Crystal; Symmetry; System; Theory; Remark; Result; observed
wurtzite CdO; P6₃mc; +1% [11-20] uniaxial strain; DFT-PBEsol; -; lowest optical phonon at the zone centre (negative if imaginary) 54.79 cm⁻¹; -
C6Cl2N2S4; P21/c; +2.4% biaxial strain in the (001) plane, other dimensions held; rVV10; -; "energy relative to the unstrained cell 1.647 meV/atom; mean in-plane stress, positive in tension 0.617 GPa"; -
2H-SiC; -; initially wurtzite; GW (G₀W₀@r2SCAN); -; calculated smallest direct gap 5.226 eV; SiC (3C, F-43m): smallest direct gap = 6.0 eV (298 K)
Mn₃Co₄Ga; P4/mmm; -; BLYP; -; magnetic moment 1.5 μB/atom; -
Mg₂Ge₂BiSb₃; C2; -; hybrid DFT (HSE06); -; formation energy -0.1 eV/atom; -
SbGaSeTe2; R3m; -; r2SCAN+D3(BJ); -; "lattice constant a 4.057 Å; lattice constant c 29.58 Å; density 6.211 g/cm³; mean distance to the nearest neighbour 2.834 Å"; -
CaPdAs; P-6m2; -; DFT (LDA); -; "density of states within about 0.2 eV of the Fermi level 0.416 states/eV per atom; mean Fermi velocity 6.418 10⁵ m/s"; -
CoNi; R-3m; -; PET-OMat-S (machine-learned potential); -; formation energy 0.0 eV/atom; -
A-Gd₂O₃; -; (11-20) in-plane biaxial strain of -0.8%; DFT-PBEsol; -; magnetic moment 2.8 μB/atom; -
orthorhombic NiSi; Pnma; sheared by +2.25% between the [001] and [010] axes; MS1; -; density of states within about 0.2 eV of the Fermi level 0.268 states/eV per atom; -
Nb₃MoC₄; I4/mmm; in the Zr₃MoC₄ lattice; DFT (r2SCAN); -; "mean distance to the nearest neighbour 2.301 Å; mean distance from the Nb site to its 6 nearest neighbours 2.304 Å"; -
La2Ag3Al; Fmmm; -; WC; -; density of states within about 0.4 eV of the Fermi level 0.826 states/eV per atom; -
Cu₂SiSe₃; Cm; Cm ordered phase; DFT-PBEsol; -; formation energy -0.2 eV/atom; -
AuSnSb; P2₁3; (001) in-plane biaxial strain of +1%; hybrid DFT (HSE06); -; calculated band gap 0.0 eV; -
FeNiAl₂; P4/mmm; -; DFT (LDA); doubtful: it includes the strain energy of another functional's geometry; formation energy -0.6 eV/atom; AlFe0.5Ni0.5 (alloy, Pm-3m): formation enthalpy = -89 kJ/mol (high-temperature direct synthesis calorimetry)
C₁₀H₆Tl₂F₄N₄; C2/m; at a pressure of 2 GPa; r2SCAN+D3(BJ); -; electron effective mass 1.62 m_e; -
Ca₂Ir₄ZnGa₃; P-4m2; -; r2SCAN+rVV10; -; density of states within about 0.2 eV of the Fermi level 0.321 states/eV per atom; -
LuCuO₂; R-3m; -; hybrid DFT (HSE06); -; formation energy -2.5 eV/atom; -
CaTa₂O₆; P4/mmm; in the SrTa₂O₆ lattice; hybrid DFT (HSE06); -; calculated band gap 3.5 eV; unstrained CaTa2O6 (phase not stated): band gap = 4.0 eV
WMoRuNi; Pmm2; -; DFT-PBEsol; -; "density of states within about 0.2 eV of the Fermi level 0.942 states/eV per atom; mean Fermi velocity 3.490 10⁵ m/s; shear modulus (Hill average) 110.0 GPa; Young's modulus (Hill average) 293.4 GPa; Poisson's ratio (Hill average) 0.334; longitudinal speed of sound in a polycrystal 5.759 km/s"; -
ordered Sc₀.₇₅In₀.₂₅N; C2/c; (001) in-plane biaxial strain of +1.5%; DFT (r2SCAN); -; electron effective mass 0.44 m_e; -
CoPtSi; P4/nmm; -2.25% [001] uniaxial strain; DFT (r2SCAN); -; "density of states within about 0.2 eV of the Fermi level 0.639 states/eV per atom; energy relative to the unstrained cell 4.974 meV/atom; uniaxial stress, positive in tension -5.613 GPa"; -
Ga3AlNAs3; P3m1; -; GFN1-xTB (tight binding); -; volume 21 Å³/atom; -
La₂CoPtGa₄Al₈; I4/mmm; -; DFT (r2SCAN); -; "density 5.793 g/cm³; mean distance to the nearest neighbour 2.538 Å; lattice constant a 5.996 Å; lattice constant c 16.37 Å; mean distance from the Co site to its 8 nearest neighbours 2.428 Å"; -